Within optB86b-vdW, the (110) surface of SrZrO3 (C2/c) (11.1 Å film) is found to have a calculated band gap E_g of 2.12 eV. A (11-20) slab of SrMnTeO6 (P312) (t_film = 10.2 Å) was studied in HSE, where its calculated band gap E_g equals 3.07 eV. Within sX-LDA, InTe (C2/m) is found to have a calculated band gap E_g of 0.56 eV. As measured, InTe (I4/mcm) has a band gap of 0.22 eV (polycrystal, optical absorption). A (311) slab of bcc Au (t_film = 3.4 Å) was studied in HSE, where its calculated band gap E_g equals 0.00 eV. Experiment gives bulk Au (phase not stated) a band gap of 0 eV (a metal, no gap). A (001) slab of ScZr2Co (Pnma) (t_film = 8.5 Å) was studied in r²SCAN+rVV10, where its calculated band gap E_g equals 0.00 eV. A (110) slab of HgSnBi2 (Fm-3m) (t_film = 8.1 Å) was studied in HSE, where its calculated band gap E_g equals 0.00 eV. Within HSE, BaCa3Zr2Ti2O12 (R3m) is found to have a calculated band gap E_g of 4.14 eV. Within HSE, a (110) slab of ZrTe2 (C2/m) (t_film = 10.7 Å) is found to have a calculated band gap E_g of 0.00 eV. K2AuI2Br3 (P1) was studied in HSE, where its calculated band gap E_g equals 1.28 eV. Within r²SCAN+rVV10, CsNa2H2F (Immm) is found to have a calculated band gap E_g of 3.21 eV. Within HISS+SOC, the (010) surface of HgGeSe (P21/m) (4.0 Å film) is found to have a calculated band gap E_g of 1.59 eV. Within HSE, Ti2NbRu3 (P4/mmm) is found to have a calculated band gap E_g of 0.00 eV. A (110) slab of ordered Mg0.2Cd0.8O (I4/mmm) (t_film = 4.6 Å) was studied in HSE, where its calculated band gap E_g equals 1.36 eV. Within r²SCAN, WRuNi2 (I4/mmm) is found to have a calculated band gap E_g of 0.00 eV. Within HISS, YRh4Ge2 (P42/mnm) is found to have a calculated band gap E_g of 0.00 eV. A sheet of GdTe3 (Cmcm) (2 layers) was studied in HSE03, where its calculated band gap E_g equals 0.00 eV.